Simulation summary

Compound; Symmetry; System; Method; Result; experiment
AgGaCl4; P-42c; -; r2SCAN+D4; mean atomic volume 28.2 Å³/atom; -
intermetallic LiYSn; P63mc, hexagonal; -; HSE06; mean atomic volume 23.1 Å³/atom; -
BaSnTeS; P4/nmm, tetragonal; -; r2SCAN+rVV10; "ρ_calc 5.32 g/cm³; decomposition energy (negative if stable) 51 meV per atom; cohesive energy 4.13 eV atom⁻¹"; -
PbGeTeO6; P312, trigonal; -; DD-r2SCANH with spin-orbit coupling; DD-r²SCANH Eg(min. direct) − Eg(fundamental) 0.36 eV; -
tetragonal CsAuCl3 perovskite; -; -; rev-vdW-DF2; mean atomic volume 29.7 Å³/atom; volume = 30.49 Å³/atom (diffraction)
LuTeCl; Pmmn, orthorhombic; -; r2SCAN+D4; "ρ_calc 5.90 g/cm³; decomposition energy (negative if stable) 38 meV per atom"; -
Be2AlF7 (beryllium aluminum fluoride); P63/m, hexagonal; -; r2SCAN+rVV10; "frequency of the softest optical mode at the Brillouin-zone center 63 1/cm; highest optical phonon frequency for q → 0 including the nonanalytic term 983 1/cm"; -
KGeCl3; R-3, rhombohedral; -; r2SCAN+rVV10; "ρ_calc 2.42 g/cm³; cohesive energy 3.26 eV atom⁻¹"; -
AgGe2SbTe4; R3m, rhombohedral; -; HSE06; calculated bandgap energy 0.39 eV; -
Y2CCl3; C2/m, monoclinic; -; r2SCAN+D4; mean atomic volume 24.1 Å³/atom; -
intermetallic SrGa2; P6/mmm, hexagonal; -; r2SCAN; "ρ_calc 4.90 g/cm³; decomposition energy (negative if stable) -55 meV per atom; cohesive energy 3.09 eV atom⁻¹; electronic density of states at the Fermi level N(EF) 0.38 per eV per atom"; -
ordered WSe1.5S0.5; P-6m2, hexagonal; -; r2SCAN+D4; "ρ_calc 8.75 g/cm³; decomposition energy (negative if stable) 9 meV per atom"; -
GaPO4; I-4, tetragonal; -; r2SCAN; mean atomic volume 14.9 Å³/atom; GaPO4 (P3121): volume = 12.60 Å³/atom (173 K, diffraction)
WOBr3; P-1, triclinic; -; r2SCAN+rVV10; net spin moment 0.00 Bohr magnetons per atom; -
B-Ta2O5; C2/c; -; r2SCAN; "coherence fraction κC/(κP + κC) at 300 K from r2SCAN BTE calculations 5 %; four-phonon (4ph) share of scattering among the phonons responsible for heat transport at 300 K from the Peierls–Boltzmann equation in r2SCAN 5 %"; -
NiGaSb (nickel gallium antimonide); F-43m, cubic; -; phonons alone in r2SCAN, at 300 K; r2SCAN electron mean free path at 300 K 11.2 nm; -
intermetallic LiHg5; P-62m, hexagonal; -; anisotropic Eliashberg theory in PBEsol; superconducting transition temperature from anisotropic Eliashberg theory 2.6 K; -
LaLuS3 (lanthanum lutetium sulfide); Pnma, orthorhombic; temperature: 300; Boltzmann equation in PET-MAD, on a structure that the potential relaxed and DFT didn't; "direction-averaged lattice thermal conductivity at 300 K from the phonon BTE with a machine-learning interatomic potential 2.09 W/mK; largest principal value of the lattice thermal conductivity tensor at 300 K (machine learning interatomic potential, phonon BTE) 2.40 W/mK; lattice thermal conductivity along the least conductive direction at 300 K (BTE, machine-learned potential) 1.86 W/mK; κL anisotropy (max/min) at 300 K from the phonon BTE with an ML potential 1.29; directionally averaged lattice thermal conductivity κL of the isotopically pure crystal at 300 K from the phonon BTE with an ML potential 2.09 W/mK; average phonon linewidth-to-frequency ratio at 300 K from the Boltzmann transport equation with a machine-learned interatomic potential 2.2 %"; -
MoBe4C3; R-3m; -; r2SCAN; net spin moment 0.00 Bohr magnetons per atom; -
InAl3(BO3)4; R32; -; HSE06; calculated minimum direct energy gap 4.96 eV; -
ScP3O9; R3, rhombohedral; -; r2SCAN; "ρ_calc 2.01 g/cm³; decomposition energy (negative if stable) 8 meV per atom; cohesive energy 5.73 eV atom⁻¹"; ScP3O9 (I-43d): density = 2.53 g/cm³ (calculated from X-ray cell)
tetragonal LiInO2; -; -; r2SCAN+rVV10; calculated bandgap energy 2.58 eV; optical gap = 4.0 eV (from a Tauc plot, at an unstated temperature, by diffuse reflectance, on a powder)
CsPdPtSe3; C2/m; -; HSE06; calculated bandgap energy 1.82 eV; -
CaGeTe2; R-3m, rhombohedral; -; r2SCAN, of the electrons alone, at long wavelengths; "refractive index n 3.450; birefringence Δn 0.471"; -
KGeSiH; P3m1, trigonal; -; HSE06; calculated bandgap energy 1.60 eV; -
KNO; P21/c; -; r2SCAN; "high-frequency dielectric constant ε∞ 2.53; frequency of the softest optical mode at the Brillouin-zone center 73 1/cm; highest optical phonon frequency for q → 0 including the nonanalytic term 1360 1/cm"; -
K2Au; I4/mmm; -; r2SCAN+rVV10; mean atomic volume 41.5 Å³/atom; -
YCd2In; Fm-3m; -; r2SCAN; "minimum plasma frequency over all directions 3.93 eV; largest principal value of the plasma frequency tensor 3.93 eV; vF (rms) 7.55 10⁵ m/s; product of bulk resistivity and electron mean free path 25.7 10⁻¹⁶ Ω m²; best-axis ρλ product 25.7 10⁻¹⁶ Ω m²; ρλ along the worst axis 25.7 10⁻¹⁶ Ω m²"; -
intermetallic ScNi4Au; F-43m, cubic; -; r2SCAN; "minimum plasma frequency over polarization directions 3.35 eV; planar-surface αs 36 %; −ε1/ε2 at 633 nm 0.63; reflectance at 633 nm 69 %; visible light transmittance of a film 10 nm thick 26 %"; -
intermetallic LaAu3In4; P4/mmm, tetragonal; element: La; r2SCAN, harmonic; 1D u_rms(La) at 298 K (r2SCAN) 0.120 Å; -
TlSbSe2; P21/m; -; HSE06; calculated minimum direct energy gap 1.23 eV; TlSbSe2 (monoclinic, P21): band gap = 0.82 eV (single crystal)
Mn2Fe2N (manganese iron nitride); P4/mmm, tetragonal; -; r2SCAN; formation energy from the elements -0.18 eV atom⁻¹; -